Calculated properties

[PET-OMat-S (machine-learned potential)] trigonal LaSc3B4O12, -3% uniaxial strain along [1-100], other dimensions held: elastic strain energy = 8.849 meV atom⁻¹, uniaxial stress σ (positive in tension) = -8.442 GPa
[PBEsol] trigonal Au2Ni2Pd2InGe in P3m1, at 6 GPa: change in cell volume = -3.596 %
[HSE06@PBE] W3MoSe8 in P-6m2, +1% uniaxial strain along [11-20]: calculated lowest direct bandgap = 1.854 eV
[PBEsol] rhombohedral ordered Zn0.5Cd0.5SnO3 in R3: calculated energy band gap = 1.2 eV
[PBEsol] SnS2, free-standing 2D crystal, +1.5% biaxial strain in its plane: E_vac − E_VBM = 6.9 eV
[rev-vdW-DF2] Ge2SeS, sheet: electron affinity = 3.3 eV
[PBEsol] cubic SnC in F-43m, on the lattice of TiC: calculated lowest direct bandgap = 1.808 eV
[PBEsol+D3(BJ)] trigonal ordered InSe0.75S0.25 in P3m1: hole effective mass (harmonic mean over directions) = 0.154 m₀
[HSE03] trigonal ordered Hf0.75Zr0.25S0.75Se1.25 in P3m1: calculated lowest direct bandgap = 1.663 eV
[LDA] orthorhombic CsCu2Br3 in Cmcm: calculated energy band gap = 1.8 eV [lab value: optical gap = 3.89 eV (powder, photoluminescence excitation peak at room temperature)]
[PET-OMat-S (machine-learned potential)] Ir4PtNi2Al in R-3m: V/N = 14 Å^3/atom
[r2SCAN+SOC] rock-salt YSe, -2.4% biaxial strain in the (001) plane: calculated energy band gap = 0.0 eV [lab value: unstrained YSe (Fm-3m): band gap = 0 eV (a metal, no gap)]
[optB88-vdW] InGaSe2 in P3m1, +1.5% biaxial strain in the (0001) plane (remark: doubtful: the gap is so narrow that the bands may be inverted): hole effective mass (harmonic mean over directions) = 0.121 m₀
[HSE06@PBE] trigonal ordered In0.5Ga0.25Al0.25N in P3m1, +1.6% biaxial strain in the (0001) plane, other dimensions held: calculated energy band gap = 1.5 eV
[vdW-DF-C09] zinc-blende ZnO: G_VRH = 25.83 GPa, aggregate Young's modulus Y (VRH) = 73.40 GPa, C11 = 164.8 GPa, C12 = 149.4 GPa, C44 = 54.52 GPa [lab value: ZnO (P63mc): shear modulus = 44.2 GPa, Young's modulus = 122 GPa (single crystal)]
[PET-OMAD-S (machine-learned potential)] CsMgF3 in Pm-3m: V/N = 15 Å^3/atom